Calculated properties

CaAl2Te4 (I422), +3% biaxial strain in the (110) plane, other dimensions held; GGA-PBEsol; computed direct gap E_g,dir: 1.351 eV
C34H24O2 (#15); HSE06+D3(BJ); computed bandgap energy: 1.74 eV
intermetallic CrPd2Ag (#123), external pressure of 4 GPa; GGA-PBEsol (remark: doubtful: the k-mesh, or the interpolation on it, may be too coarse); magnetocrystalline anisotropy energy (MAE, easy axis positive): 0.000 meV/atom; magnetocrystalline anisotropy energy per unit volume (positive values favor an easy axis): 0.005 MJ/m³
bismuth-IV, (010) biaxial strain, ε = -0.75%; HSE06 hybrid DFT; electronic density of states near the Fermi level (within about 0.2 eV): 0.438 states/eV per atom; strain energy per atom: 0.931 meV/atom; avg. in-plane stress (+ = tension): -0.620 GPa
molybdenum manganese gallium carbide MoMnGaC (#164); DFT-LDA; electronic density of states near the Fermi level (within about 0.2 eV): 0.483 states/eV per atom; spin polarization near the Fermi level: -30.13 %; maximum local spin moment: 2.060 Bohr magnetons
PbSe (Pm-3m); r2SCAN meta-GGA; formation enthalpy: -0.42 eV per atom; vs expt.: PbSe (Fm-3m): formation enthalpy = -99.997 kJ/mol
Fe6ZnSi (R-3m); PET-OMat-S (machine-learned potential); bulk modulus B_0: 107 GPa
Sc4RhCo2Hg (R-3m); GGA-PBEsol; atomic volume: 16.6 Å3/atom
keatite (silica), -1.5% [110] uniaxial strain; HSE06 hybrid DFT; computed bandgap energy: 7.50 eV; vs expt.: unstrained SiO2 (phase not stated): band gap = 9.0 eV (indirect)
LaOPZn (#166); WC (remark: doubtful: it includes the strain energy of another functional's geometry); formation enthalpy: -1.99 eV per atom
Fe3Au2 (P4/mmm); GGA-PBEsol; C13: 161.9 GPa; C33: 207.5 GPa; C44: 91.23 GPa; maximum local spin moment: 2.891 Bohr magnetons; isotropic Poisson ratio (VRH): 0.363; polycrystalline longitudinal sound velocity: 4.275 km s⁻¹
carbon disulfide (CS2) (#62), external pressure of 1 GPa; HSE06+D3; computed bandgap energy: 3.77 eV
AsBi2Cd2Ge2P (#1), P1-ordered, unlike-pair fraction 50%; SevenNet-l3i5 (machine-learned potential); formation enthalpy: 0.05 eV per atom
chalcopyrite silver indium selenide (#122); M06-SX; atomic volume: 27.9 Å3/atom; vs expt.: volume = 27.00 Å³/atom (diffraction)
ClF3H2Na6 (#8); SevenNet-0 (machine-learned potential); atomic volume: 15.2 Å3/atom
AuGaGeSe4 (#82); r²SCANh; computed direct gap E_g,dir: 1.636 eV
lanthanum disilicate (La2Si2O7) (#12); GGA-PBEsol; formation enthalpy: -3.18 eV per atom
cadmium orthogermanate (Cd2GeO4) (#139), in the unit cell of Pb2GeO4; GGA-PBEsol; 589 nm reflectivity: 21.48 %; real refractive index (589 nm): 2.568; absorption index k at 589 nm: 0.594; real refractive index (193 nm): 2.102; absorption index k at 193 nm: 0.957
Br2GeLa2 (#164), in the unit cell of La2SiBr2; rev-vdW-DF2; modulus of rigidity (Hill average): 14.77 GPa; Hill-averaged Young's modulus: 37.32 GPa; C11: 65.68 GPa; C12: 22.62 GPa; C13: 15.50 GPa
intermetallic ScWNi (#74); r2SCAN meta-GGA; net magnetization: 0.23 μ_B/atom
InNiGaF6 (P312); HSE06 hybrid DFT; computed bandgap energy: 4.62 eV
sodium hydride (NaH) (#194); optB88-vdW; atomic volume: 16.6 Å3/atom; vs expt.: NaH (Fm-3m): volume = 14.53 Å³/atom (diffraction)
intermetallic Mg4Rh2NiAu (#166); SevenNet-0 (machine-learned potential); formation enthalpy: -0.48 eV per atom
chromium molybdenum phosphide CrMoP8 (#5); PET-OMat-S (machine-learned potential); bulk modulus B_0: 122 GPa